ordered Hf<sub>0.75</sub>Ti<sub>0.25</sub>N [R-3m], +1% biaxial strain in the (0001) plane | optB88-vdW | volume per atom: 11 A^3/atom
Al2SeS [R3m], R3m order with 17% unlike pairs | PET-OMAD-S+D3(BJ) (machine-learned potential) | formation energy from the elements: -0.7 eV per atom
Al<sub>2</sub>GeO<sub>7</sub>Si [Cm], +0.5% biaxial strain in the (001) plane | r2SCAN meta-GGA | m<sub>e</sub>*: 0.45 m0
zinc-blende AlAs [F-43m] | DFT (PBE) | volume per atom: 24 A^3/atom; vs measured: volume 22.67 Å³/atom (diffraction)
Ca<sub>4</sub>O<sub>6</sub>Zr [R-3c] | DFT (PBEsol) | D<sub>calc</sub>: 3.885 g/cm³ | mean nearest-neighbour (NN) spacing: 2.175 Å | unit-cell parameter a: 9.491 Å | lattice parameter c: 11.42 Å | average Ca-site bond length (first coordination sphere): 2.534 Å
ordered Cd<sub>0.5</sub>Hg<sub>0.5</sub>Te [R3m] | rSCAN (remark: doubtful: it includes the strain energy of another functional's geometry) | formation energy from the elements: -0.4 eV per atom
LuO<sub>3</sub>Y [P6<sub>3</sub>/mmc] | DFT (PBE) (remark: doubtful) | orientationally averaged effective hole mass (harmonic average): 1.063 m0
Cu<sub>4</sub>Ga<sub>3</sub>InO<sub>8</sub> [C2/m] | revPBE | m<sub>e</sub>*: 0.47 m0
AgPt<sub>2</sub>Zn [P4/mmm] | MACE-MPA-0 (machine-learned potential) | lowest q = 0 optical phonon frequency ν<sub>opt</sub> (minus sign if imaginary): 87.42 cm-1
LiOTeY [P3m1] | MACE-MPA-0 (machine-learned potential) | volume per atom: 21 A^3/atom
C<sub>6</sub>Mo<sub>3</sub>Ta<sub>2</sub>W [Cm], +4.5% uniaxial strain along [001] | PET-OMat-S (machine-learned potential) | volume per atom: 11 A^3/atom
BiO<sub>3</sub>Rb [Pm-3m] | PW91 | lowest q = 0 optical phonon frequency ν<sub>opt</sub> (minus sign if imaginary): 103.4 cm-1
BrCu<sub>2</sub>N<sub>2</sub>V [P-6m2] | DFT (PBEsol) (remark: doubtful) | volume per atom: 12 A^3/atom
AsHg<sub>2</sub>I [R3m] | PET-MAD-S 1.6 (machine-learned potential) | Voigt–Reuss–Hill shear modulus: 7.62 GPa | isotropic Young's modulus in the Voigt–Reuss–Hill (VRH) scheme: 20.89 GPa | elastic stiffness constant C<sub>11</sub>: 54.23 GPa | elastic stiffness constant C<sub>12</sub>: 31.42 GPa | elastic stiffness constant C<sub>13</sub>: 10.13 GPa | elastic stiffness constant C<sub>33</sub>: 39.95 GPa
O<sub>8</sub>Si<sub>2</sub>TiZr [I-4m2] | WC (remark: doubtful: it includes the strain energy of another functional's geometry) | formation energy from the elements: -3.1 eV per atom
Ge<sub>3</sub>NbSi<sub>7</sub>W<sub>4</sub> [Cm] | DFT (PBEsol) | volume per atom: 14 A^3/atom
AlGaO<sub>3</sub> [R3c], -1% biaxial strain in the (11-20) plane | DFT (PBEsol) | volume per atom: 9 A^3/atom
ordered Hf<sub>0.6</sub>Zr<sub>0.4</sub>N [Immm], -4.5% uniaxial strain along [010] | rev-vdW-DF2 | mean density of states in a window of roughly ±0.2 eV centred on E<sub>F</sub>: 0.293 states/eV per atom
ordered Ge<sub>0.5</sub>Si<sub>0.5</sub>O<sub>2</sub> [F-43m], on the lattice of HfSiO4 | DFT (PBE) | lowest q = 0 optical phonon frequency ν<sub>opt</sub> (minus sign if imaginary): 150.0 cm-1
HfZrN2 [P-6m2], +1.6% biaxial strain in the (0001) plane | TPSS | calculated electronic band gap: 0.0 eV
α-quartz GeO2 [P3121] | DFT-LDA | calculated electronic band gap: 3.1 eV; vs measured: band gap 6.6 eV (hexagonal, quartz type)
Mo<sub>3</sub>S<sub>8</sub>Ta [P-6m2] | PBE+D3(BJ) | formation energy from the elements: -1.0 eV per atom
Ge3In2O6 [I4/mmm] | DFT (PBE) (remark: doubtful: it includes the strain energy of another functional's geometry) | formation energy from the elements: -0.9 eV per atom
NbZr2CN2 [Immm], on the lattice of HfZr2CN2 | revPBE | mean density of states in a window of roughly ±0.2 eV centred on E<sub>F</sub>: 0.367 states/eV per atom